Computed values

| crystal | space group | method | site-resolved spin magnetic moment of Cr [Bohr magnetons] | experimental value |
|---|---|---|---|---|
| delafossite cuprous chromite | - | optB88-vdW | 2.33 | ordered moment = 2.8 μB (single crystal, for Cr, 5 K, neutron diffraction) |
| A15 Cr3Ga | - | GGA-PBEsol | 0.00 | - |
| orthorhombic chromium monoboride | - | BEEF-vdW | 0.00 | - |
| rhombohedral Sr3Cr2O8 | R-3m | r2SCAN+D3 | 0.75 | - |